Computed values

DFT (PBE) gives cubic KNaZn2F6 [Fm-3m] (under uniaxial strain of +1.5% in the [001] direction) an energy relative to the unstrained cell of 0.703 meV/atom and a uniaxial stress, positive in tension of 1.371 GPa. DFT (PBEsol) predicts that tetragonal strontium bismuth tantalate [I4/mmm] has a mean electron mass of 0.41 electron masses. DFT (PBEsol) gives monoclinic Si8CGe7 [C2] (-0.75% (001) biaxial strain) a volume of 19.4 Å³ per atom. DFT (PBEsol) gives tetragonal Cs6CoZnCl10 [I-42m] a lattice constant a of 9.131 Å, a lattice constant c of 14.30 Å, a density of 3.554 g/cm³, a mean distance to the nearest neighbour of 2.772 Å, a shortest distance from Cs to its first shell of neighbours of 3.380 Å and a longest distance from Cs to its first shell of neighbours of 3.772 Å. PBE+D3(BJ) predicts that LiOH [P4/nmm] (+0.75% uniaxial strain along [100]) has a lowest optical phonon at the zone centre (negative if imaginary) of 288.7 cm⁻¹, a mean electronic relative permittivity of 2.372 and a long-wavelength refractive index (mean over directions) of 1.540. In the lab, unstrained LiOH (P4/nmm) shows a refractive index of 1.464 (at 589 nm). MACE-MPA-0 (machine-learned potential) predicts that rhombohedral In5NP2As2 [R3m] has a shear modulus (Hill average) of 24.10 GPa, a Young's modulus (Hill average) of 64.43 GPa, an elastic constant C11 of 102.6 GPa, an elastic constant C12 of 49.08 GPa, an elastic constant C13 of 42.52 GPa and an elastic constant C33 of 119.5 GPa. DFT (r2SCAN) gives hexagonal TaMo3Te8 [P-6m2] (remark: doubtful: it includes the strain energy of another functional's geometry) an energy of formation of -0.33 eV per atom. GFN1-xTB (tight binding) predicts that monoclinic SnSi4Ge5 [Cm] has a longitudinal speed of sound in a polycrystal of 5.443 km/s, a transverse speed of sound in a polycrystal of 2.939 km/s and an elastic Debye temperature of 339.0 K.